Simulation summary

In2PAs (space group No. 115), under +4.5% shear between [001] and [100] by PBE -> strain energy 6.379 meV/atom, τ 1.620 GPa
Sc2AlN3 (space group C2/m) by PBEsol -> ρ 4.268 g/cm³, average nearest-neighbor distance 2.127 Å, lattice parameter a 13.50 Å, cell length b 3.072 Å, unit-cell parameter c 6.126 Å, conventional unit cell angle β 103.3 °
Mo2SSe2Te (space group No. 156), under biaxial strain of +1.5% in the (0001) plane, other dimensions fixed by LDA (remark: without LO-TO splitting) -> highest phonon wavenumber at q = 0 (without LO–TO splitting) 417 cm^-1
antiperovskite Mn3GaC by PBE -> D(E) averaged from about 0.2 eV below to about 0.2 eV above EF 0.828 states/eV per atom, spin polarization near EF -39.20 %, highest spin magnetic moment among all atomic sites 1.294 Bohr magnetons; vs measured: ordered moment = 1.8 μB (for Mn, neutron diffraction)
ScCu2InO4 (space group P-3m1) by PBEsol -> theoretical lowest direct bandgap 1.068 eV
CoPt2Ni2Si4 (space group P3m1), -1% uniaxial strain along [0001] by LDA -> volume 13.4 Å^3/atom
LiPt6Zn (space group P4/mmm) by PET-OMAD-S (machine-learned potential) -> heat of formation -0.36 eV per atom
TiMoN2 (space group No. 187) by r2SCAN -> lattice parameter a 2.969 Å, unit-cell parameter c 10.35 Å, ρ 7.220 g/cm³, average nearest-neighbor distance 2.126 Å, shortest center-to-vertex distance in the Mo coordination polyhedron 2.167 Å, d_max from Mo to its first coordination shell 2.196 Å
H2NiO2 (space group No. 164), at 2 gigapascals by rev-vdW-DF2 -> highest spin magnetic moment among all atomic sites 1.584 Bohr magnetons; vs measured: H2NiO2 (beta, brucite type, P-3m1) at ambient pressure: ordered moment = 2 μB (powder, for Ni, neutron diffraction)
MgPbF6 (space group P4/mmm), at 1.5 GPa by PBEsol -> theoretical band gap 0.00 eV
Ir3PdGeSi3 (space group No. 6) by revPBE -> volume 15.3 Å^3/atom
MgZnO2 (space group No. 156) by LDA -> total-energy difference E − E_Cm 0.77 meV/atom
InGaAsSb (space group P2221) by MACE-MPA-0 (machine-learned potential) (remark: without LO-TO splitting) -> highest phonon wavenumber at q = 0 (without LO–TO splitting) 213 cm^-1
SrSnS3 (space group No. 62) by PBEsol -> conduction-band effective mass 0.66 m_e
SiO2 (space group No. 227), +1.2% uniaxial strain parallel to [111] by LDA -> volume 17.1 Å^3/atom; vs measured: unstrained SiO2 (Fd-3m): volume = 15.04 Å³/atom (diffraction)
PtPdNi2 (space group Pmmm) by EAM (force field) -> volume 12.8 Å^3/atom
Ru2CoNiSi8 (space group R3m) by PET-OMat-S (machine-learned potential) -> bulk modulus 156 GPa
fluorite-type MgF2 (space group Fm-3m), at 8 GPa by PBEsol -> theoretical lowest direct bandgap 7.435 eV; vs measured: MgF2 (P42/mnm) at ambient pressure: band gap = 12.2 eV
InHgO (space group P4/mmm) by PBEsol (remark: without LO-TO splitting) -> highest phonon wavenumber at q = 0 (without LO–TO splitting) 228 cm^-1
NiFe2 (space group No. 139) by PBE -> volume 11.5 Å^3/atom
In2GaAl3N6 (space group No. 8) by PBE+D3(BJ) (remark: doubtful) -> hole effective mass (harmonic mean over directions) 0.619 m_e
Hf7V (space group No. 187) by PBEsol (remark: doubtful) -> heat of formation 0.11 eV per atom
karrooite (MgTi2O5), under +2.25% shear between [010] and [001] by PBEsol -> average nearest-neighbor distance 1.884 Å, shortest center-to-vertex distance in the O coordination polyhedron 1.805 Å, d_max from O to its first coordination shell 2.225 Å
Ga3P2As (space group P3m1) by GW (G₀W₀@PBE) -> theoretical band gap 1.81 eV